Simulation summary

TiZr<sub>3</sub>S<sub>8</sub> [R-3m, No. 166], at a pressure of 1 GPa
functional: r²SCAN+D3(BJ)
volume: 21.7 Å³/atom

Au<sub>5</sub>AsS<sub>4</sub> [P-1, No. 2]
functional: PBEsol
volume: 19.5 Å³/atom

Al<sub>2</sub>AuCuSe<sub>4</sub> [I-4, No. 82], at a pressure of 4 GPa
functional: MACE-MPA-0 (machine-learned potential)
volume: 22.3 Å³/atom

MgSr<sub>2</sub>Te<sub>3</sub> [P-3m1, No. 164]
functional: HSE06
volume: 33.4 Å³/atom

C<sub>5</sub>H<sub>11</sub>NO<sub>2</sub> [P2<sub>1</sub>/c, No. 14]
functional: r²SCAN+D3(BJ)
volume: 8.2 Å³/atom
lab value: volume 8.79 Å³/atom (100 K, diffraction)

PdLaMg [P-62m, No. 189]
functional: PET-OMat-S (machine-learned potential)
volume: 24.3 Å³/atom

Ni<sub>6</sub>Ta<sub>7</sub> [R-3m, No. 166]
functional: EAM (force field)
volume: 14.2 Å³/atom

Ta<sub>3</sub>V<sub>2</sub>Si<sub>4</sub> [P2<sub>1</sub>/c, No. 14]
functional: r²SCAN
volume: 14.4 Å³/atom